DFT results

1. La2Al2Pb3Ge in No. 156, [11-20] axis strained by +1.6%, remaining dimensions unchanged: r2SCAN DOS near E_F (about ±0.2 eV) 0.505 states/eV per atom
2. NiFe in No. 221: HISS DOS near E_F (about ±0.2 eV) 0.639 states/eV per atom, spin polarisation near the Fermi level -62.81 %, max. atomic spin moment m_s 3.585 Bohr magnetons [measured: NiFe (alloy, Fm-3m): ordered moment = 2.6 μB (for Fe, neutron diffuse scattering)]